DFT results

Mg3As2 (Pn-3m), +0.8% biaxial strain in the (001) plane | PET-OMat-S+D3(BJ) (machine-learned potential) | atomic volume: 23.2 Å³/atom; vs experimental value: unstrained Mg3As2 (Pn-3m): volume = 22.70 Å³/atom (diffraction)
C40 NbSi2 (P6422), +3% uniaxial strain along [1-100] | PET-OMat-S (machine-learned potential) | atomic volume: 15.1 Å³/atom; vs experimental value: unstrained NbSi2 (P6222): volume = 14.60 Å³/atom (diffraction)
Ge2Si (No. 156) | PBE | atomic volume: 22.7 Å³/atom
NaLaSn2O6 (No. 121) | MACE-MPA-0 (machine-learned potential) | atomic volume: 13.3 Å³/atom
Al3PAsSb (No. 156) | PET-OMat-S (machine-learned potential) | atomic volume: 24.7 Å³/atom
MgZnSi2O6 (No. 146) | MACE-MPA-0+D3(BJ) (machine-learned potential) | atomic volume: 9.0 Å³/atom
CoCuAl (No. 74), at 4 GPa | EAM (force field) | atomic volume: 13.3 Å³/atom
InGaAl2Sb4 (No. 1), Cm-ordered, unlike-pair fraction 54% | PET-OMat-S (machine-learned potential) | atomic volume: 31.7 Å³/atom